First-principles data

PET-OMat-S (machine-learned potential) run on Ga4Al3P4As3 [Imm2] finished: volume per atom = 22.0 A^3/atom
r2SCAN run on rhombohedral scandium tungsten oxide (Sc6WO12) [R-3, No. 148], (0001)-plane biaxial strain: +2.4% finished: volume per atom = 11.8 A^3/atom; vs experiment: unstrained Sc6WO12 (R-3): volume 11.64 Å³/atom (diffraction)
r2SCAN+rVV10 run on tetragonal ordered Sr0.5Ca0.5Co2C2 [I422, No. 97] finished: volume per atom = 14.9 A^3/atom
PBEsol run on HfVNb2N2 [Amm2] finished: volume per atom = 13.0 A^3/atom
r2SCAN run on tetragonal chromium iron gallium nitride (Cr2FeGaN) [P4/mmm, No. 123], (001)-plane biaxial strain: +1.2% finished: volume per atom = 12.0 A^3/atom
PBEsol run on orthorhombic palladium platinum germanide (PdPt5Ge3) [Amm2, No. 38] finished: volume per atom = 15.2 A^3/atom
CHGNet 0.3.0 (machine-learned potential) run on orthorhombic AgCuHgGeSe4 [Ama2, No. 40], -1.2% strain applied along the [100] axis finished: volume per atom = 25.8 A^3/atom
MACE-MPA-0 (machine-learned potential) run on NbVRh6 [P-6m2] finished: volume per atom = 14.4 A^3/atom
PET-MAD-S 1.6 (machine-learned potential) run on monoclinic magnesium molybdenum selenide (MgMoSe4) [P2/c, No. 13] finished: volume per atom = 23.3 A^3/atom
PBEsol run on trigonal Al2B6N5P3 [P3m1, No. 156] finished: volume per atom = 9.2 A^3/atom
PET-OMat-S (machine-learned potential) run on orthorhombic Y-Pt-Mn compound YPtMn [Pmma, No. 51] (remark: not the ground state; doubtful: it relaxed to a cell whose proportions differ from the given one's by over 8%) finished: volume per atom = 20.4 A^3/atom
PBEsol run on B1 CaO, (110)-plane biaxial strain: -1.2% finished: volume per atom = 13.4 A^3/atom; vs experiment: unstrained CaO (Fm-3m): volume 13.92 Å³/atom (300 K, diffraction)